First-principles data

Q: What does PET-OMat-S (machine-learned potential) give for MgCdHgMnO4 (space group Cm) (remark: not the ground state)?
A: The lowest zone-center optical phonon frequency (negative if imaginary) is 37.09 cm-1.

Q: What does PET-OMAD-S (machine-learned potential) give for Mo2Ru2Nb3 (space group R-3m, no. 166)?
A: The elastic stiffness constant C44 is 74.73 GPa, the VRH Poisson's ratio is 0.351, the longitudinal wave velocity of the polycrystalline aggregate is 5.656 km/s, the transverse acoustic velocity vT in polycrystalline form is 2.711 km/s and the Debye temperature ΘD from the average sound velocity is 363.2 K.

Task: estimate the GLLB-SC result for Ba2CaTe3 (space group P-3m1).
Answer: theoretical E_gap 3.08 eV

Task: estimate the DFT-HSE06 result for GeTe (space group P3m1, no. 156).
Answer: theoretical E_gap 0.00 eV
When GeTe (distorted rock salt, R3m) is measured, the band gap is 0.6 eV.

Task: estimate the SOGGA result for Sr2PdPtAs2 (space group Pc).
Answer: density of states N(E) averaged over approximately EF ± 0.4 eV 0.408 states/eV per atom

Q: What does DFT-PBEsol give for Ir2Si (space group Fm-3m)?
A: The elastic stiffness constant C44 is 45.59 GPa, the VRH Poisson's ratio is 0.377, the longitudinal wave velocity of the polycrystalline aggregate is 4.919 km/s, the transverse acoustic velocity vT in polycrystalline form is 2.188 km/s and the Debye temperature ΘD from the average sound velocity is 300.4 K.

Q: What does r2SCAN+D3(BJ) give for cubic Si3N4 (+3.6% shear, axes [001] and [110])?
A: The static k value is 11.9.
When unstrained Si3N4 (amorphous) is measured, the static permittivity is 7.5 (298 K).

Q: What does DFT (LDA) give for AlBP2 (space group R3m, no. 160) (under uniaxial strain of -1% in the [0001] direction)?
A: The volume is 15.5 Å³ per atom.

Q: What does DFT-PBEsol give for SnRuCoMn (space group Pmmm, no. 47)?
A: The VRH Poisson's ratio is 0.306, the longitudinal wave velocity of the polycrystalline aggregate is 5.675 km/s, the transverse acoustic velocity vT in polycrystalline form is 3.002 km/s and the Debye temperature ΘD from the average sound velocity is 415.6 K.

Q: What does DFT-PBEsol give for In2NaClBr2 (space group I4/mmm, no. 139)?
A: The volume is 31.3 Å³ per atom.

Task: estimate the M08-SO result for K2RbH2F (space group I4/mmm, no. 139) ((001) biaxial strain, ε∥ = +1.5%, ε⊥ = 0).
Answer: theoretical minimum direct band gap 6.728 eV

Q: What does DFT-r2SCAN give for PtHfSi (space group Pnma, no. 62) (remark: without LO-TO splitting)?
A: The top zone-centre optical mode is 398 cm-1.

Q: What does DFT (LDA) give for SnCGe2 (space group P-4m2, no. 115) (remark: doubtful)?
A: The density of states N(E) averaged over approximately EF ± 0.2 eV is 0.370 states/eV per atom.

Task: estimate the PET-OMat-S (machine-learned potential) result for 6H-SiC (space group P63mc) (remark: without LO-TO splitting).
Answer: top zone-centre optical mode 930 cm-1
When SiC (3C (zinc blende), F-43m) is measured, the highest zone-centre phonon is 797.5 cm⁻¹ (292 K, FTIR reflectance).

Task: estimate the DFT-HSE06 result for HgNa2Cl3I (space group P1, no. 1) (lattice parameters set to Ag2HgCl3I values).
Answer: theoretical E_gap 3.49 eV

Task: estimate the DFT (LDA) result for C (space group Fd-3m, no. 227) (under uniaxial strain of -2.4% in the [111] direction).
Answer: volume 5.4 Å³ per atom
As measured, unstrained C (Fd-3m) has a volume of 5.67 Å³/atom (283 K, diffraction).

Q: What does DFT-r2SCAN give for VHfB4 (space group Pmma, no. 51) ((2,2) superlattice)?
A: The volume is 8.9 Å³ per atom.

Task: estimate the r2SCAN+D3(BJ) result for La4O2TeS3 (space group Cm, no. 8) (remark: doubtful: it includes the strain energy of another functional's geometry).
Answer: E_form -2.89 eV/atom

Task: estimate the DFT-r2SCAN result for AlIrCoTi (space group Pmmm, no. 47).
Answer: E_form -0.80 eV/atom

Q: What does MS0 give for NiAs-type MgSe (biaxially strained by +0.75% in the (0001) plane)?
A: The energy difference ΔE with respect to the unstrained lattice is 1.030 meV per atom and the average in-plane stress (tensile positive) is 1.147 GPa.

Q: What does DFT-r2SCAN give for ordered Sn0.25Si0.75 (space group Imm2, no. 44) (under uniaxial strain of -1.6% in the [001] direction)?
A: The volume is 23.2 Å³ per atom.

Task: estimate the DFT-HSE06 result for Al2ZnCuAu2Hf2 (space group P-4m2, no. 115).
Answer: E_form -0.36 eV/atom

Task: estimate the DFT-r2SCAN result for In4GaN5 (space group R-3m).
Answer: density 8.313 g/cc, nearest-neighbor distance averaged over all atoms 2.274 angstrom, unit-cell edge length a 3.232 angstrom, length of lattice vector c 39.67 angstrom and mean In-site bond distance (CN = 6) 2.311 angstrom

Q: What does DFT-PBEsol give for CuRu2W (space group Fm-3m, no. 225)?
A: The E_form is 0.10 eV/atom.